Compound & Symmetry & System & Method & Remark & Result & observed \\
\hline
monoclinic ZnMn3S2Te2 & Pm & +3.6% shear strain between [001] and [010] & PBEsol+DMFT & - & largest long-lived d-shell local moment in the paramagnetic state 4.826 μB; largest equal-time local magnetic moment of any d shell 4.843 μB & - \\
monoclinic Zn2Ag4CaSr5 & C2/m & at 8 GPa & r2SCAN & - & cell volume per atom 24.1 Å^3/atom & - \\
tetragonal SnSr4Te5 & I4/mmm & - & r2SCAN+SOC & - & E_form -1.66 eV/atom & - \\
trigonal Zn5S4Te & P3m1 & - & r2SCAN & - & computed band gap 0.67 eV & - \\
orthorhombic indium orthoniobate (InNbO4) & Pnc2 & +2.4% biaxial strain in the (001) plane, other dimensions held & r2SCAN & - & lowest optical-branch frequency at the BZ center (negative for an imaginary mode) 117.8 cm⁻¹; mean high-frequency relative permittivity 4.876; zero-frequency electronic refractive index (directional average) 2.208 & - \\
cubic RhScTe & F-43m & - & PBEsol & - & VRH Poisson's ratio 0.316; longitudinal sound speed in the polycrystalline material 5.089 km/s; shear sound speed (polycrystalline) 2.642 km/s; Debye temperature from elastic wave velocities 323.0 K & - \\
tetragonal Pd4Ti & I4/m & on the lattice of TiCu4 & r2SCAN & - & room-temperature resistivity 35.2 uOhm cm & - \\
trigonal GaBNP & P3m1 & -1.2% biaxial strain in the (0001) plane & LAK & - & computed minimum vertical band gap 1.081 eV & - \\
tetragonal GaBP2 & P-4m2 & +1.6% uniaxial strain along [100] & HSEsol & - & computed minimum vertical band gap 1.265 eV & - \\
defect chalcopyrite CdAl2Se4 & I-4 & - & r2SCAN & - & density 4.389 g/cm3; average nearest-neighbor distance 2.437 Å; lattice parameter along the a axis 5.820 Å; lattice parameter c 10.77 Å; ⟨dNN⟩ (Cd site, 4-fold coordination) 2.659 Å & density 4.54 g/cm³ (tetragonal, chalcopyrite type, calculated from X-ray cell), a = 5.746, c = 10.68 Å (thiogallate) \\
ZrCoZn & Imma & - & r2SCAN & - & N(E) within ~0.2 eV of EF 1.049 states/eV per atom; polycrystalline shear modulus in the Voigt-Reuss-Hill approximation 67.89 GPa; aggregate Young's modulus Y (VRH) 177.3 GPa; VRH Poisson's ratio 0.306; longitudinal sound speed in the polycrystalline material 5.482 km/s; shear sound speed (polycrystalline) 2.898 km/s & - \\
HfTiV2Ge2 & I4mm & - & SCAN+rVV10 & - & N(E) within ~0.4 eV of EF 0.530 states/eV per atom & - \\
tetragonal Pt2TaMg & P4/mmm & - & r2SCAN+D3(BJ)-ATM & - & N(E) within ~0.2 eV of EF 0.361 states/eV per atom; average Fermi velocity 6.714 10⁵ m/s & - \\
orthorhombic trilithium niobate (Li3NbO4) & Imm2 & - & TASK & doubtful & hole effective mass mh* harmonically averaged over directions 3.464 m_0 & - \\
In2SnBi2 & C2/m & +0.5% biaxial strain in the (100) plane & PBEsol & - & energy relative to the unstrained structure 0.322 meV atom⁻¹; mean in-plane stress σ∥ (positive = tensile) 0.322 GPa & - \\
CrB-type NbB & Cmcm & - & PBEsol & - & cell volume per atom 11.2 Å^3/atom & volume 11.39 Å³/atom (diffraction) \\
tetragonal CuCo2Hf & P4/mmm & - & r2SCAN & - & E_form -0.10 eV/atom & - \\
tetragonal GaRhBa & P4/nmm & on the lattice of SrRhGa & HSE06 & - & lowest optical-branch frequency at the BZ center (negative for an imaginary mode) 64.42 cm⁻¹ & - \\
TiSnTaSe6 & P3m1 & - & HSE06 & - & N(E) within ~0.2 eV of EF 0.264 states/eV per atom & - \\
tetragonal NiHfLa & P4/nmm & - & r2SCAN+rVV10 & - & N(E) within ~0.2 eV of EF 0.772 states/eV per atom & - \\
cubic Mn7Co & Fm-3m & - & HSE06 & doubtful & longitudinal sound speed in the polycrystalline material 4.160 km/s; shear sound speed (polycrystalline) 2.571 km/s; Debye temperature from elastic wave velocities 331.2 K & - \\
orthorhombic AgK3Rb2O2Te & Pmm2 & +3% biaxial strain in the (100) plane, other dimensions held & r2SCAN & without LO-TO splitting & maximum zone-center phonon frequency (no LO-TO splitting) 504 cm⁻¹ & - \\
rhombohedral Bi2Cr3 & R-3m & - & r2SCAN+rVV10 & - & N(E) within ~0.2 eV of EF 0.662 states/eV per atom & - \\
cubic InAuIrHf & F-43m & on the lattice of HfIrCuIn & LDA & - & computed band gap 0.00 eV & - \\